DFT results

Q: What does HSE06 give for Ga2InP2As [Cm]?
A: The theoretical minimum direct band gap is 1.705 eV and the hole eff. mass (directional harmonic avg.) is 0.193 m0.

Q: What does LDA give for GaRbH [R-3m] (remark: doubtful: it includes the strain energy of another functional's geometry)?
A: The formation enthalpy is -0.23 eV per atom.

In experiments on AgGaTe2 (I-42d), the band gap is 1.32 eV.
Q: What does evGW@r2SCAN give for chalcopyrite silver gallium ditelluride?
A: The theoretical minimum direct band gap is 1.313 eV.

Q: What does r2SCAN give for Mg2SeTe [R-3m] (remark: without LO-TO splitting)?
A: The highest Γ-point phonon frequency is 308 1/cm.

Q: What does AM05 give for Sn2Cd2La3 [Immm]?
A: The V/N is 29.8 Å³ per atom.

Task: estimate the PBEsol result for IrN2 [P21/c] (+2.4% uniaxial strain along [010]) (remark: without LO-TO splitting).
Answer: highest Γ-point phonon frequency 872 1/cm

Q: What does HSE06 give for SnSi3Ge6 [Cm] (at 4 GPa)?
A: The V/N is 22.0 Å³ per atom.

Task: estimate the SevenNet-l3i5 (machine-learned potential) result for Fe2Pd5Pt [I4/mmm].
Answer: Voigt–Reuss–Hill shear modulus 75.14 GPa, E_VRH 199.4 GPa, highest Γ-point phonon frequency of the simulation cell 230.6 1/cm, excess enthalpy over a mechanical mixture of Pm-3m FePt3 and Pm-3m FePd3 -3.268 meV atom⁻¹, polycrystalline Poisson's ratio ν (Hill average) 0.327 and speed of sound (longitudinal, polycrystalline) 4.984 km/s

Task: estimate the HSE06 result for rhodium monoboride [I4/mmm].
Answer: V/N 11.6 Å³ per atom

In experiments on unstrained MgTe (F-43m), the band gap is 3.5 eV (quoted in the Experimental column of Table 1).
Task: estimate the r2SCAN+D4 result for magnesium telluride [R-3m] (-3% uniaxial strain along [11-20], other dimensions held).
Answer: theoretical minimum direct band gap 2.991 eV

Task: estimate the r2SCAN result for Zr3MgSr2N6 [C2/m].
Answer: V/N 13.8 Å³ per atom

Task: estimate the HSE06+BSE result for LaK2RbCl6 [R3] (+4.5% uniaxial strain along [0001], other dimensions held) (remark: doubtful).
Answer: binding energy E_bind of the lowest momentum-direct exciton 2.411 eV, lowest bright exciton energy 5.005 eV and n(589 nm) with excitonic effects 1.676

Q: What does vdW-DF3-opt1 give for TaTi2Ru3 [P4/mmm]?
A: The V/N is 14.6 Å³ per atom.

Q: What does LDA give for Al2NiTi [P4/mmm]?
A: The resistivity–mean free path product in the basal plane is 11.24 10⁻¹⁶ Ω m² and the ρ_0 × λ (∥ c) is 13.68 10⁻¹⁶ Ω m².

Task: estimate the HSE06 result for Ga4In3NAs6 [Cm].
Answer: formation enthalpy -0.30 eV per atom

Task: estimate the LDA result for Sn2SiC [P3m1] (+2% uniaxial strain along [0001]).
Answer: V/N 20.5 Å³ per atom